{"compound": "Al₉NbTa₂", "space_group": "C2/m, no. 12", "system": "neutral nitrogen interstitial, 36-atom cell", "method": "DFT (LDA)", "largest shift of a host atom [Å]": 0.131}
{"compound": "GaInS₂", "space_group": "R3m, no. 160", "system": "two-dimensional crystal, 2 layers", "method": "PBE+D3(BJ)", "cleavage energy [J/m²]": 0.30}
{"compound": "Ti5C2N3", "space_group": "I4/mmm", "system": "W substituting for Ti (next to 1 C and 5 N), 10% W", "method": "DFT-PBE", "lattice constant a [Å]": 3.031, "lattice constant c [Å]": 21.48, "mean distance from the doped site to its 6 nearest neighbours [Å]": 2.150, "change in volume per atom [%]": 0.547}
{"compound": "GeSb₂SeTe₃", "space_group": "R3m, no. 160", "system": "two-dimensional crystal, 1 layer", "method": "r2SCAN+rVV10", "remark": "doubtful", "ionization potential [eV]": 5.36}
{"compound": "ZrMoP2", "space_group": "Imm2", "system": "(010) surface, 5.1 Å film", "method": "PET-OMat-S (machine-learned potential)", "surface energy [J/m²]": 2.03}
{"compound": "Ti₂N₂O", "space_group": "Cmc2₁, no. 36", "system": "(010) surface, 12.0 Å film", "method": "DFT (LDA)", "remark": "doubtful: it includes the strain energy of another functional's geometry", "surface energy [J/m²]": 1.56}
{"compound": "GaAl3N4", "space_group": "P3m1", "system": "neutral Al vacancy (site 3 of 3), 32-atom cell, from the pure elements", "method": "PET-OMat-S (machine-learned potential)", "formation energy [eV]": 8.76}
{"compound": "AlPt", "space_group": "P4/mmm, no. 123", "system": "(101) surface, 12.8 Å film", "method": "DFT (LDA)", "remark": "doubtful: it includes the strain energy of another functional's geometry", "surface energy [J/m²]": 1.49}
{"compound": "AuGa", "space_group": "Pnma", "system": "(100) surface, 9.3 Å film", "method": "DFT (LDA)", "density of states within about 0.2 eV of the Fermi level [states/eV per atom]": 0.378}
{"compound": "InP", "system": "(110) surface, 12.5 Å film", "method": "DFT-PBE", "ionization potential [eV]": 5.05, "observed": "ionisation energy 5.85 eV ((110) face, photoemission)"}
{"compound": "Cd2PI", "space_group": "P3m1", "system": "(11-20) surface, 6.5 Å film", "method": "DFT-PBE", "ionization potential [eV]": 5.31}
{"compound": "zinc blende CdSe", "space_group": "F4̄3m, no. 216", "method": "DFT-HSE06", "calculated band gap [eV]": 1.60, "observed": "band gap 1.67 eV (zincblende)"}
{"compound": "Ta2NbC3", "space_group": "Immm", "method": "PET-MAD-S 1.6 (machine-learned potential)", "formation energy [eV per atom]": -0.73}
{"compound": "AlNiMnSi", "space_group": "F4̄3m, no. 216", "method": "MACE-MPA-0 (machine-learned potential)", "remark": "without LO-TO splitting", "highest zone-center phonon frequency [cm⁻¹]": 311}
{"compound": "half-Heusler CoNbSb", "system": "arsenic on the antimony site, 1 in 8", "method": "DFT-PBEsol", "substitution energy [eV]": -0.47}
{"compound": "KCu4S3", "space_group": "P4/mmm", "method": "DFT-r2SCAN", "lattice constant a [Å]": 3.853, "lattice constant c [Å]": 9.312, "observed": "a = 3.899, c = 9.262 Å (KCu4S3 type)"}
{"compound": "Al₄Li₉", "space_group": "P1̄, no. 2", "system": "zinc on the aluminum site (site 2 of 2), 1 in 8", "method": "DFT-PBE", "lattice constant a [Å]": 4.464, "lattice constant b [Å]": 5.343, "lattice constant c [Å]": 9.569, "mean distance from the doped site to its 14 nearest neighbours [Å]": 2.934, "change in volume per atom [%]": -0.534}
{"compound": "ferroelectric LiTaO3", "space_group": "R3c", "method": "DFT-PBEsol", "volume [Å³ per atom]": 10.5, "observed": "volume 10.57 Å³/atom (293 K, diffraction)"}
{"compound": "ZnMgO₂", "space_group": "R3m, no. 160", "system": "(112̄0) surface, 8.1 Å film", "method": "DFT-r2SCAN", "surface energy [J/m²]": 1.33}
{"compound": "TiSiC₂", "space_group": "P3m1, no. 156", "system": "(112̄0) surface, 8.1 Å film", "method": "DFT (LDA)", "remark": "doubtful: it includes the strain energy of another functional's geometry", "surface energy [J/m²]": 2.33}
{"compound": "Si", "method": "rVV10", "volume [Å³ per atom]": 20.8, "observed": "volume 20.02 Å³/atom (298 K, diffraction)"}
{"compound": "VO₂(R)", "system": "(001) surface, 4.3 Å film", "method": "DFT-PBE", "calculated band gap [eV]": 0.00, "observed": "bulk VO2 (P21/c): band gap 0.7 eV (300 K)"}
{"compound": "WGeSi", "space_group": "I4mm", "system": "neutral W vacancy, 27-atom cell, from the pure elements", "method": "DFT (LDA)", "remark": "doubtful: it includes the strain energy of another functional's geometry", "formation energy [eV]": 2.45}
{"compound": "GaAlBeO₄", "space_group": "P2₁/m, no. 11", "method": "DFT (LDA)", "formation energy [eV per atom]": -2.78}
{"compound": "GaIn₃TeSe₃", "space_group": "P3m1, no. 156", "system": "arsenic on the selenium site (site 3 of 3), 16.7% As", "method": "PBE+D4", "remark": "doubtful", "net spin moment of the cell [μB]": 0.156, "largest spin moment on one atom [μB]": 0.078}
{"compound": "HfSiO₄", "space_group": "Cmmm, no. 65", "system": "(010) surface, 6.6 Å film", "method": "DFT-PBEsol", "calculated band gap [eV]": 2.18, "observed": "bulk HfSiO4 (amorphous): band gap 6.0 eV"}
{"compound": "K5Cl3Br2", "space_group": "C2/m", "system": "S substituting for Cl (site 2 of 2), 11.1% S", "method": "DFT-PBE", "lattice constant a [Å]": 15.17, "lattice constant b [Å]": 4.630, "lattice constant c [Å]": 11.36, "mean distance from the doped site to its 6 nearest neighbours [Å]": 3.284, "change in volume per atom [%]": 0.558}
{"compound": "Na3In2CoO6", "space_group": "C2/m", "system": "(010) surface, 4.7 Å film", "method": "DFT-PBEsol", "electron affinity [eV]": 3.16}
{"compound": "Pd₂Si", "space_group": "Fm3̄m, no. 225", "system": "silver on the palladium site, 1 in 16", "method": "MACE-MPA-0 (machine-learned potential)", "substitution energy [eV]": 1.55}
{"compound": "MoSTe", "space_group": "R3m", "method": "r2SCAN+D3(BJ)", "volume [Å³ per atom]": 21.1}
{"compound": "RuTi", "space_group": "Pm-3m", "system": "(110) surface, 8.6 Å film", "method": "DFT-PBEsol", "density of states within about 0.2 eV of the Fermi level [states/eV per atom]": 0.708}
{"compound": "Pb₃Si₅", "space_group": "R3m, no. 160", "system": "(112̄0) surface, 4.3 Å film", "method": "DFT (LDA)", "remark": "doubtful: the gap is so narrow that the bands may be crossed or inverted", "calculated smallest direct gap [eV]": 0.186}